Simulation summary

Q: What does r2SCAN+SOC give for TiAg2Al3 [Pm] (on the lattice of TiCu2Al3)?
A: The DOS within ~0.2 eV of E_F is 0.322 states/eV per atom.

Task: estimate the AM05 result for Mo (molybdenum) (+3% [001] uniaxial strain).
Answer: DOS within ~0.2 eV of E_F 0.638 states/eV per atom, average v_F 7.772 10⁵ m/s, intraband plasma frequency ω_p (isotropic average) 8.638 eV, intraband plasma energy for polarisation parallel to the basal plane 8.664 eV, Drude ħω_p (c-axis component) 8.585 eV and orientationally averaged ρλ figure of merit 6.006 10⁻¹⁶ Ω m²
In experiments on Mo (Im-3m), the product of resistivity and mean free path is 6.2 10⁻¹⁶ Ω m² (film, 295 K, by Fuchs' model, Fuchs-Sondheimer fit of resistivity against thickness). In experiments on unstrained Mo (Im-3m), the plasma energy is 7.5 eV, the plasma energy is 7.46 eV (Drude fit by eye to infrared optical constants) and the plasma energy is 7.46 eV (by Drude fit to optical constants).